Computed values

Calculations on ZrTa₅C₃ [P3m1, #156] with r2SCAN+D3(BJ)-ATM yield an E_form of -0.71 eV atom⁻¹.
With r2SCAN, we obtain for Zn₂Hg₃Te₅ [I-4m2, #119] (remark: without LO-TO splitting) a top zone-centre optical mode of 179 cm-1.
Experimentally, ReTi2B2 (P4/mbm) has a volume of 11.09 Å³/atom (diffraction). Calculations on ReTi₂B₂ [P4/mbm, #127] with BEEF-vdW yield a volume of 11.2 Å³/atom.
With PET-OMat-S (machine-learned potential), we obtain for Sn2Bi2Te5 [Cm] a volume of 36.5 Å³/atom.
With HSE06, we obtain for Fe₃Cd₂Si [R-3m, #166] (under biaxial strain of +2.4% in the (0001) plane) a net spin moment of 1.42 μB per atom.
Calculations on Rb₂Cs₂I₃Br [Cm, #8] with r2SCAN yield a CBM effective mass of 0.37 mₑ.
Calculations on ZrIn₂F₆ [C2/m, #12] (uniaxially strained by +1% along [100]) with PBEsol yield a volume of 19.2 Å³/atom.
Calculations on RhZrLiGe [F-43m, #216] with PET-OMAD-S (machine-learned potential) yield a softest optical mode frequency at q = 0 (negative if unstable) of 171.6 cm-1, a lattice thermal conductivity at 300 K, averaged over x, y and z of 8.840 W m-1 K-1 and a directionally averaged lattice thermal conductivity at 300 K without isotope scattering of 9.341 W m-1 K-1.
Measurements on unstrained RuSi (P213) find a band gap of 0.26 eV (electrical transport). Calculations on FeSi-type RuSi [P213] (+1.5% uniaxial strain along [001]) with GLLB-SC yield a calculated band gap of 0.18 eV.
With r2SCAN, we obtain for PtSSe [P-3m1, #164] (remark: doubtful: it includes the strain energy of another functional's geometry) an E_form of -0.44 eV atom⁻¹.
Calculations on ZrCdCs₂O₄ [I-4, #82] with PBEsol yield an elastic constant C33 of 36.32 GPa, an elastic constant C44 of 14.76 GPa, a polycrystalline Poisson's ratio ν (Hill average) of 0.371, an isotropic aggregate V_P of 3.312 km s⁻¹, an isotropic aggregate V_S of 1.502 km s⁻¹ and a Debye temperature from elastic constants of 182.0 K.
Calculations on CdAg₂SiSe₃Te [Cm, #8] (under biaxial strain of +3% in the (100) plane) with SOGGA yield a calculated direct gap E_g,dir of 0.295 eV.
With r2SCAN, we obtain for γ''-NbNi3 [I4/mmm] (+2% uniaxial strain along [001], other dimensions held) (remark: without LO-TO splitting) a top zone-centre optical mode of 238 cm-1.
Measurements on AlAu (phase not stated) find a band gap of 0 eV (metallic, no gap). With HSE06, we obtain for AlAu [P4/nmm, #129] a calculated band gap of 0.00 eV.
Calculations on Tl₂K₂SeS₃ [Fmm2, #42] with r2SCAN yield a mean bond length at the S site for 2-fold coordination of 2.579 angstrom.
Calculations on omega-titanium (uniaxially strained by +0.75% along [0001]) with MEAM (force field) (remark: without LO-TO splitting) yield a top zone-centre optical mode of 254 cm-1.